First-principles data

Cu2CoGa in Fm-3m by DFT-PBE -> magnetic moment 0.2 Bohr magnetons per atom
palladium ditelluride in Pa-3, no. 205, at 2 GPa by DFT-PBE -> minimum optical phonon frequency ω_min at the Γ point (imaginary modes negative) 37.89 cm^-1
B20 manganese silicide, -0.8% uniaxial strain along [111] by PET-OMat-S (machine-learned potential) -> strain energy E_s 0.721 meV per atom, uniaxial stress (+ tensile, − compressive) -2.495 GPa
TiSnS₄ in P-3m1, no. 164 by GW (G₀W₀@PBE) -> theoretical E_gap 1.2 eV
ordered Sn₀.₅Si₀.₅O₂ in C2, no. 5, +3% uniaxial strain along [001] by HSE06@PBE -> theoretical direct gap E_g,dir 4.811 eV
cubic Cs3Sb in Fm-3m, -2% uniaxial strain along [110] by DFT-PBE (remark: doubtful) -> orientationally averaged effective hole mass (harmonic average) 0.720 m0
antimony(III,V) oxide in Fm-3m, no. 225 by SevenNet-0 (machine-learned potential) -> cell volume per atom 12 Å³ per atom [experiment: SbO2 (Pna21): volume 12.83 Å³/atom (diffraction)]
titania in P4₂/nmc, no. 137, on the lattice of HfO2 by optB88-vdW -> orientationally averaged effective hole mass (harmonic average) 1.362 m0 [experiment: unstrained TiO2 (anatase, I41/amd): hole mass 0.8 m_e]